Calculated properties

At the r²SCAN level, Co2Tl2Si2O7 in Ama2 shows a largest spin moment on one atom of 2.650 μB.
According to DFT-LDA, monoclinic MnSb2S4 in C2/m ((001) biaxial strain, ε = -0.75%) has a largest spin moment on one atom of 4.137 μB.
Experimentally, MnF2 (P42/mnm) has an ordered moment of 5.12 μB (for Mn, neutron powder diffraction). At the PW91 level, rutile-type manganese(II) fluoride (remark: not the ground state) shows a largest spin moment on one atom of 4.688 μB.
According to mBJ, MnCdS2 in Cm has a largest spin moment on one atom of 4.455 μB.
At the PBE+U level, Cs2NaMnF6 in C2/m shows a largest spin moment on one atom of 3.820 μB.
At the GGA-PBE level, InMn2NaTe4 in I-42m ([110] axis strained uniaxially by +3%) shows a largest spin moment on one atom of 4.139 μB, an energy relative to the unstrained cell of 2.130 meV/atom and a uniaxial stress, positive in tension of 0.694 GPa.
According to rev-vdW-DF2, BiMnTe3 in C2/m has a largest spin moment on one atom of 2.919 μB.
According to revPBE, europium hexaboride in Pm-3m has a largest spin moment on one atom of 6.581 μB.
According to HSE, a two-dimensional (2D) nanosheet of vanadium(III) oxybromide has a largest spin moment on one atom of 1.884 μB.
According to PBE+U, Mn3LaBa2O7 in Pmmm has a largest spin moment on one atom of 4.380 μB.
At the GGA-PBEsol level, Cr3Li2TeO8 in R-3m (+2.25% (10-10) biaxial strain, out-of-plane dimension fixed) shows a largest spin moment on one atom of 2.681 μB, an energy relative to the unstrained cell of 9.110 meV/atom and a mean in-plane stress, positive in tension of 6.148 GPa.
At the PBE+U level, Tl2In2V2O7 in P-3m1 shows a largest spin moment on one atom of 0.000 μB.
According to r²SCAN, LiCrF5 in P21/c has a largest spin moment on one atom of 1.950 μB.
According to r²SCAN, CoCu2KF7 in C2/c has a largest spin moment on one atom of 2.780 μB.
According to GGA-PBE, nickel stannate in R-3 has a largest spin moment on one atom of 1.576 μB.
According to r²SCAN, Mn3Nb3Li4Te2O16 in Cm ([010] axis strained uniaxially by -2.4%) (remark: not the ground state) has a largest spin moment on one atom of 4.119 μB, an energy relative to the unstrained cell of 6.721 meV/atom and a uniaxial stress, positive in tension of -3.141 GPa.
According to HSEsol, VNI in Cmmm (6 GPa) has a largest spin moment on one atom of 1.233 μB.
According to r²SCAN, OsReFe2O8 in P21/m has a largest spin moment on one atom of 3.980 μB.
According to GGA-PBEsol, Sc2SbFeO6 in Cm has a largest spin moment on one atom of 3.764 μB.
At the r²SCAN+D3(BJ)-ATM level, PdCuNa4F8 in P-1 ((001) biaxial strain, ε = +1.2%) shows a largest spin moment on one atom of 0.761 μB.
According to GGA-PBEsol, NiMnF4 in Cmmm (+2% (001) biaxial strain, out-of-plane dimension fixed) has a largest spin moment on one atom of 4.445 μB, an energy relative to the unstrained cell of 5.200 meV/atom and a mean in-plane stress, positive in tension of 4.156 GPa.
At the r²SCAN level, Fe3Co3Si2 in R3m shows a largest spin moment on one atom of 2.945 μB.
According to PBEsol+D3(BJ), HgCuCl4 in P-4m2 has a largest spin moment on one atom of 0.475 μB.
According to HSE, AgErOS in I-4m2 has a largest spin moment on one atom of 2.965 μB.